First-principles data

Experimentally, Cu2SnS3 (Cc) has a formation enthalpy of -263.8 kJ/mol (powder, measured enthalpy of 2CuS + SnS reaction). Calculations on monoclinic Cu2SnS3 with r2SCAN (remark: doubtful: it includes the strain energy of another functional's geometry) yield a formation enthalpy of -0.43 eV/atom.

Calculations on monoclinic GeSnSi4N8 in Pm with PBEsol yield an electron effective mass of 0.45 m0.

With PBEsol, we obtain for rhombohedral ScAl3O6 (scandium aluminum oxide) in R3 an average volume per atom of 9.2 A^3/atom.

With PBEsol, we obtain for orthorhombic intermetallic W2Mo in Fmmm a DOS within ~0.2 eV of E_F of 0.515 states/eV per atom and a Fermi velocity averaged over the Fermi surface of 7.431 10⁵ m/s.

Calculations on a neutral calcium monovacancy (VCa) (6-fold site) in hexagonal Ca3BAsO3 in P6_3/mmc (vs. pure elements, 48 atoms/cell) with PBE yield an E_form of 5.18 eV.

With PBEsol, we obtain for the (1 1 0) surface plane of cubic VNiSi (vanadium nickel silicide) in F-43m (t_film = 3.8 Å) a mean nearest-neighbor separation of 2.253 angstrom, a geometric slab thickness excluding atomic radii of 1.956 angstrom and a smallest interatomic separation of 2.213 angstrom.

With LDA, we obtain for monoclinic Te2Se in C2 a mixing enthalpy (reference states: Se and Te, both in space group P3121) of -12.07 meV atom⁻¹.

Experimentally, bulk LaNi2Ge2 (I4/mmm) has a band gap of 0 eV (a metal, no gap). With PW91, we obtain for the (100) surface of LaNi2Ge2 in I4/mmm (4.2 Å film) a theoretical energy gap of 0.00 eV.